Simulation summary

Formula, Symmetry, Case, Functional, Result, measured
GaIrTi6, "Pm-3, cubic", -, the RPA on formation and cohesion (on r2SCAN's orbitals), E_coh (RPA) 5.06 eV atom⁻¹, -
lithium monoarsenide, "P21/c, monoclinic", -, r2SCAN, bulk modulus K 34 GPa, -
GaPtHf, "Pnma, orthorhombic", -, r2SCAN, formation energy from the elements -0.98 eV atom⁻¹, -
Sr5Sb2O2, "Ima2, orthorhombic", -, r2SCAN0, "theoretical smallest direct band-gap energy Eg,dir 2.90 eV; theoretical electronic band gap Eg with SOC included 2.65 eV; density 4.49 g cm⁻³; energy relative to competing phases 61 meV/atom", -
V2InO6, "Cm, monoclinic", -, HSE06, theoretical band-gap energy 2.04 eV, -
IrTaSi, "Pnma, orthorhombic", -, r2SCAN, negative of the reaction energy for N2 uptake 3.17 eV per molecule; first-step N2 uptake by mass 7.0 %, -
AgTe5, "Cmcm, orthorhombic", -, r2SCAN, density 6.89 g cm⁻³; energy relative to competing phases 37 meV/atom; cohesive energy 2.35 eV atom⁻¹; density of states at the Fermi level 0.52 per eV per atom, -
GaRe2Ti3, "P4/mmm, tetragonal", -, "PBEsol+DMFT at 600 K with a fixed double counting, paramagnetic", paramagnetic DMFT band gap 0.0 eV; DMFT mass enhancement 1.09; DMFT Sommerfeld coefficient per mole of formula units 11.0 mJ/(mol K²); instantaneous on-site magnetic moment m_inst (DMFT) 1.594 Bohr magnetons; long-time μ_loc (DMFT) 0.09 Bohr magnetons, -
Ta2Ni3Ga, P63/mmc, (10-12) surface, r2SCAN, surface energy 2.56 J m-2, -
Ca5Sb3, "P63/mcm, hexagonal", -, PBEsol, volume 29.8 Å^3/atom, volume = 31.02 Å³/atom (diffraction)
CoRbH3, "P63/mmc, hexagonal", -, r2SCAN, volume 13.7 Å^3/atom, -
Ni2Mg3La4, "P2/m, monoclinic", -, r2SCAN, volume 27.1 Å^3/atom, -
chalcopyrite copper aluminum sulfide, -, -, "a learned potential, quasi-harmonic to first order, on a structure that the potential relaxed and DFT didn't", "αL (directional avg., 300 K, ML potential) 7.8 ppm/K; mean linear thermal expansion coefficient from 300 to 1000 K predicted by a machine-learning potential 8.9 ppm/K; thermodynamic Grüneisen parameter at 300 K computed with a machine-learned interatomic potential 1.03; constant-volume temperature derivative of pressure at 300 K from a machine-learned force field 1.98 MPa/K; lattice thermal expansion coefficient (1/a)(da/dT) at 300 K with an ML potential 10.4 ppm/K; linear thermal expansion coefficient along the b axis at 300 K from a machine-learned potential 10.4 ppm/K", -
(100) Bi2Ba2O5 surface, "P21/c, monoclinic", -, r2SCAN, valence band maximum below the vacuum level 5.00 eV, -
MgK6H8, "Fm-3m, cubic", -, r2SCAN, shear modulus of elasticity 13 GPa; modulus of elasticity in tension 30 GPa, -
Fe3Sn4, C2/m, -, r2SCAN, volume 19.1 Å^3/atom, -